Formula, Symmetry, System, experiment, Method, Remark, Result
MgGeN₂, "R3m, no. 160", +1.5% biaxial strain in the (0001) plane, "unstrained MgGeN2 (Pna21): density 4.41 g/cm³ (X-ray density, X-ray powder diffraction)", DFT-PBEsol, -, lattice constant a 3.248 Å; lattice constant c 16.10 Å; density 4.232 g/cm³; mean distance to the nearest neighbour 1.888 Å; shortest distance from Mg to its first shell of neighbours 2.008 Å; longest distance from Mg to its first shell of neighbours 2.143 Å
ordered Hg₀.₆Zn₀.₄Se₀.₂Te₀.₈, "R3m, no. 160", -1.5% biaxial strain in the (0001) plane, -, DFT-PBEsol, -, lattice constant a 4.353 Å; lattice constant c 55.03 Å; density 7.292 g/cm³; mean distance to the nearest neighbour 2.662 Å; shortest distance from Te to its first shell of neighbours 2.614 Å; longest distance from Te to its first shell of neighbours 2.778 Å
Ir₆Pt, "R3̄m, no. 166", -, -, DFT-PBE, -, lattice constant a 2.745 Å; lattice constant c 47.09 Å; density 21.86 g/cm³; mean distance to the nearest neighbour 2.720 Å; shortest distance from Pt to its first shell of neighbours 2.745 Å; longest distance from Pt to its first shell of neighbours 2.798 Å
La₂ZnTi₃O₁₀, "I4̄m2, no. 119", at 8 GPa, -, DFT-PBE, -, lattice constant a 3.814 Å; lattice constant c 26.25 Å; density 5.626 g/cm³; mean distance to the nearest neighbour 1.965 Å; shortest distance from La to its first shell of neighbours 2.481 Å; longest distance from La to its first shell of neighbours 2.874 Å
BeCd₄Zn₃Te₈, "Pm, no. 6", -, -, DFT (LDA), -, lattice constant a 7.527 Å; lattice constant b 4.319 Å; lattice constant c 14.29 Å; density 5.991 g/cm³; mean distance to the nearest neighbour 2.598 Å; β of the conventional cell 90.32 °
Mn₄Ni₃Pd, "Im3̄m, no. 229", +2% biaxial strain in the (111) plane, -, DFT (LDA), -, lattice constant a 5.776 Å; density 8.663 g/cm³; mean distance to the nearest neighbour 2.452 Å; shortest distance from Ni to its first shell of neighbours 2.452 Å; longest distance from Ni to its first shell of neighbours 2.517 Å; strain normal to the (111) plane -0.953 %
ordered Hf₀.₇₅Ti₀.₂₅O₂, "Amm2, no. 38", -, -, DFT (LDA), -, lattice constant a 3.487 Å; lattice constant b 6.969 Å; lattice constant c 10.13 Å; density 9.594 g/cm³; mean distance to the nearest neighbour 1.992 Å
ordered BaZr₀.₅Ti₀.₅O₃, "P4/mmm, no. 123", -, -, DFT-PBE, -, lattice constant a 4.153 Å; lattice constant c 8.235 Å; density 5.960 g/cm³; mean distance to the nearest neighbour 2.200 Å; shortest distance from Zr to its first shell of neighbours 2.076 Å; longest distance from Zr to its first shell of neighbours 2.155 Å
Ti4AlN3, P63/mmc, -0.8% biaxial strain in the (0001) plane, "unstrained Ti4AlN3 (hexagonal, P63/mmc): a = 2.988 Å, density 4.77 g/cm³ (calculated from lattice parameters)", DFT-PBEsol, -, lattice constant a 2.942 Å; lattice constant c 23.37 Å; density 4.939 g/cm³; mean distance to the nearest neighbour 2.159 Å; shortest distance from Ti to its first shell of neighbours 2.044 Å; longest distance from Ti to its first shell of neighbours 2.113 Å
BiSbTe₃, -, two-dimensional crystal, -, DFT-PBEsol, -, lattice constant a 4.281 Å; mean distance to the nearest neighbour 3.033 Å; height between the outermost atoms 7.424 Å; shortest distance from Te to its first shell of neighbours 2.982 Å; longest distance from Te to its first shell of neighbours 3.219 Å
Mn₃PdN antiperovskite, -, -, a = 3.979 Å (diffraction), DFT-PBE, not the ground state, lattice constant a 3.929 Å; density 7.807 g/cm³; mean distance to the nearest neighbour 2.127 Å
MgLa₂O₄, "I4/mmm, no. 139", -, -, DFT-PBE, -, lattice constant a 3.926 Å; lattice constant c 12.58 Å; density 6.271 g/cm³; mean distance to the nearest neighbour 2.145 Å; shortest distance from La to its first shell of neighbours 2.320 Å; longest distance from La to its first shell of neighbours 2.825 Å
Sr₃ScFeO₆, "R3̄c, no. 167", -, -, PBE+U, -, lattice constant a 9.833 Å; lattice constant c 11.08 Å
B20 RhSi, "P2₁3, no. 198", -, "a = 4.674 Å (FeSi type), density 8.51 g/cm³ (cubic)", DFT-PBE, -, lattice constant a 4.719 Å; density 8.281 g/cm³; mean distance to the nearest neighbour 2.498 Å
NaAlV₃O₈, "Cm, no. 8", -, -, PBE+U, -, lattice constant a 12.24 Å; lattice constant b 3.810 Å; lattice constant c 6.390 Å; β of the conventional cell 107.7 °
ordered Sc₀.₂₅In₀.₂₅Al₀.₂₅Ga₀.₂₅N, "Imma, no. 74", -0.8% biaxial strain in the (010) plane, -, DFT-PBEsol, -, lattice constant a 6.088 Å; lattice constant b 6.253 Å; lattice constant c 8.609 Å; density 6.334 g/cm³; mean distance to the nearest neighbour 2.113 Å; shortest distance from In to its first shell of neighbours 2.237 Å